Simulation summary

orthorhombic W2MoSi6 in Fmmm, #69, (100)-oriented surface, 9.1 Å slab
functional: r²SCAN
work function: 4.27 eV

rock-salt ZrN in Fm-3m, neutral H interstitial, 54-atom cell
functional: PBE
largest shift of a host atom: 0.132 Å

tetragonal Pb5SeTe4 in I4/mmm, #139, (110)-oriented surface, 12.8 Å slab
functional: PBE
electron affinity: 3.57 eV

monoclinic KSbSe2 in P2/c, #13, (001)-oriented surface, 12.5 Å slab
functional: rev-vdW-DF2
ionization energy: 4.96 eV

wurtzite BP in P6_3mc, #186
functional: HSEsol
calculated smallest direct gap: 3.603 eV
expt.: BP (F-43m): smallest direct gap = 4.25 eV (film, photo- and electroreflectance)

hexagonal Cu12AlZnBi2 in P-6m2, #187, point defect Pb_Bi, dopant: Pb, 16.7%
functional: r2SCAN+rVV10
density of states within about 0.4 eV of the Fermi level: 0.281 states/eV per atom

monoclinic As4S3Se3 in Cm, #8, two-dimensional crystal, thickness 1 layer
functional: HSE06@PBE
electron affinity: 4.20 eV

C15 HfZn2, point defect V_Zn (q = 0), 24-atom supercell
functional: PBEsol
density of states within about 0.4 eV of the Fermi level: 0.944 states/eV per atom

tetragonal CrNbO4 in I-4m2, #119
functional: LDA
remark: doubtful: it includes the strain energy of another functional's geometry
formation energy: -2.63 eV per atom

NiCu2, (010) film, about 11 Å thick, with Al for the outermost Cu
functional: r²SCAN
density of states within about 0.2 eV of the Fermi level: 0.509 states/eV per atom

rhombohedral MgZnSe2 in R-3m, #166, point defect H_i (q = 0), 28-atom supercell, elemental reference states
functional: PBE
formation energy: 1.09 eV

W2MoS5Se, point defect Br_S (site 4 of 5) in a sheet, 1 out of 15
functional: PBEsol
remark: doubtful
electron affinity: 4.36 eV

SnSiO4 in Cmmm, (010) surface, 9.8 Å film
functional: PBE
electron affinity: 5.73 eV

monoclinic Ge2STe in Cm, #8, point defect C_Ge (site 1 of 2), 1 out of 18
functional: HSE03
calculated widest gap near the Fermi level: 0.422 eV
calculated gap between filled and empty levels: 0.422 eV

Mg4GeSiO8 in P3m1, neutral O vacancy (site 1 of 4), 28-atom cell, from the pure elements
functional: r2SCAN+D3(BJ)
remark: doubtful: it includes the strain energy of another functional's geometry
formation energy: 4.43 eV

chalcopyrite ZnSiP2, (110)-oriented surface, 3.8 Å slab
functional: PBE
electron affinity: 4.32 eV

trigonal CdZnNF in P3m1, #156
functional: PBEsol
remark: without LO-TO splitting
highest zone-center phonon: 489 cm⁻¹

trigonal GeSi11 in P3m1, #156, point defect Bi_Ge, 1 out of 4
functional: MACE-MPA-0 (machine-learned potential)
substitution energy: 1.30 eV

orthorhombic Li2PdH2 in Fmmm, #69
functional: r²SCAN
volume: 9.7 Å³ per atom

trigonal ZrTi2C3 in P-3m1, #164
functional: PBE
density of states within about 0.4 eV of the Fermi level: 0.163 states/eV per atom

tetragonal PtAl2 in I4/mmm, #139, point defect Ag_Pt, +1% (001) epitaxial strain, dopant fraction 1/8
functional: PBE
density of states within about 0.4 eV of the Fermi level: 0.396 states/eV per atom

hexagonal Y2O3 in P-3m1, #164, (11-20)-oriented surface, 11.0 Å slab
functional: r2SCAN+D3(BJ)-ATM
surface energy: 1.77 J/m²
expt.: Y2O3 (cubic, Ia-3): mean surface energy = 1.66 J/m² (surface enthalpy)

trigonal MoSeTe in P-3m1, #164, point defect P_Te, +1.2% biaxial strain in the (0001) plane (indexed on the ordered cell), 1 in 8
functional: rev-vdW-DF2
lattice constant a: 3.459 Å
lattice constant c: 13.19 Å
mean distance from the doped site to its 3 nearest neighbours: 2.429 Å
change in volume per atom: -2.133 %

tetragonal Ti5Te4 in I4/m, #87
functional: optB88-vdW
density of states within about 0.2 eV of the Fermi level: 0.779 states/eV per atom

galena (PbS) in Fm-3m, #225, point defect Cl_S, 1 out of 16
functional: LDA
calculated gap between filled and empty levels: 0.000 eV

PdAl, (110) film, about 9 Å thick, with Mg for the outermost Al
functional: PBEsol
mean distance to the nearest neighbour: 2.558 Å
height between the outermost atoms: 7.039 Å
distance from a replaced site to the nearest atom of the rest of the film: 2.678 Å

Al3BN4, sheet
functional: PBE+D3
ionization energy: 5.35 eV

Ge9Si7 in Pm
functional: PBEsol
lattice constant a: 6.803 Å
lattice constant b: 3.937 Å
lattice constant c: 12.90 Å

cubic In4Sb3As in P-43m, #215, point defect V_As (q = 0), 32-atom supercell
functional: PBE0
net spin moment of the cell: 1 μB
largest spin moment on one atom: 0.029 μB

TiSn3S4Se4 in R3m
functional: PET-OMat-S (machine-learned potential)
elastic constant C44: 19.80 GPa
highest zone-centre vibration of the computed cell: 313.1 cm⁻¹

orthorhombic Cd4ZnTe5 in Imm2, #44, (100)-oriented surface, 9.2 Å slab
functional: PBE
ionization energy: 5.30 eV

YOH in P4/nmm
functional: PBE0@PBE
calculated band gap: 3.92 eV
expt.: YOH (fcc): optical gap = 3.6 eV (film, direct allowed transitions, approximate value)